With r2SCAN, we obtain for Y$_{6}$SbS$_{5}$ (space group C2/m) an E$_{form}$ of -2.08 eV per atom.

With r²SCAN+rVV10, we obtain for NH4Y(C2O4)(SO4)·H2O (space group P21/c) an E$_{form}$ of -1.52 eV per atom.

Calculations on Ca$_{2}$CrPt$_{7}$P$_{3}$ (space group I$\bar{4}$m2) with r2SCAN yield an E$_{form}$ of -0.90 eV per atom.

Calculations on Cu$_{2}$FeGeS$_{4}$ (space group Pmn2$_{1}$) with r2SCAN yield an E$_{form}$ of -0.46 eV per atom.

With r²SCAN+rVV10, we obtain for Ba$_{2}$EuCl$_{7}$ (space group P2$_{1}$/c) an E$_{form}$ of -2.77 eV per atom.

Calculations on NbRuPd (space group C2/m) with r2SCAN yield an E$_{form}$ of -0.28 eV per atom.

Calculations on La5CuPb3 (space group P63/mcm) with r2SCAN yield an E$_{form}$ of -0.66 eV per atom.

Calculations on Sr2MgZrS5 (space group Cmc21) with r2SCAN yield an E$_{form}$ of -2.05 eV per atom.

With r2SCAN, we obtain for Ag$_{2}$CuF$_{5}$ (space group Pbam) an E$_{form}$ of -1.47 eV per atom.

With r2SCAN, we obtain for Ca$_{3}$Si$_{4}$ (space group Immm) an E$_{form}$ of -0.51 eV per atom. When Ca3Si4 (P63/m) is measured, the formation enthalpy is -284.2 kJ/mol (powder, 298 K, Knudsen effusion mass spectrometry and microbalance).

With r2SCAN, we obtain for La$_{2}$IrPt$_{3}$Sb$_{4}$ (space group P$\bar{4}$m2) an E$_{form}$ of -0.89 eV per atom.

With r2SCAN, we obtain for CeLu3Ru3 (space group R3m) an E$_{form}$ of -0.50 eV per atom.

Calculations on CaCu$_{2}$GaAl (space group Imm2) with r2SCAN yield an E$_{form}$ of -0.28 eV per atom.

With r²SCAN+U, we obtain for K$_{2}$BaNpF$_{8}$ (space group I$\bar{4}$m2) an E$_{form}$ of -3.78 eV per atom.

With r2SCAN, we obtain for MgZn5 (space group Cmmm) an E$_{form}$ of -0.01 eV per atom.

Calculations on LaYb$_{3}$S$_{6}$ (space group P2$_{1}$/m) with r²SCAN+rVV10 yield an E$_{form}$ of -2.20 eV per atom.

Calculations on CsGaUS4 (space group P21/m, #11) with r²SCAN+rVV10 yield an E$_{form}$ of -1.46 eV per atom.

Calculations on CaAgBi (space group Pnma) with r²SCAN+rVV10 yield an E$_{form}$ of -0.64 eV per atom.

With r2SCAN, we obtain for HfCr$_{2}$ (space group Cmcm) an E$_{form}$ of 0.10 eV per atom.

With r²SCAN+rVV10, we obtain for La$_{4}$IrPS$_{2}$ (space group P2/m) an E$_{form}$ of -1.84 eV per atom.

With r2SCAN, we obtain for Na2AuSn3 (space group P63/mmc) an E$_{form}$ of -0.32 eV per atom.

Calculations on Ba4Cu3Ag (space group Pmm2) with r2SCAN yield an E$_{form}$ of -0.04 eV per atom.

With r2SCAN, we obtain for Ca$_{4}$Zn (space group P$\bar{4}$2$_{1}$c) an E$_{form}$ of -0.07 eV per atom.

Calculations on CrN2Se2 (space group C2/m) with r²SCAN+rVV10 yield an E$_{form}$ of -0.38 eV per atom.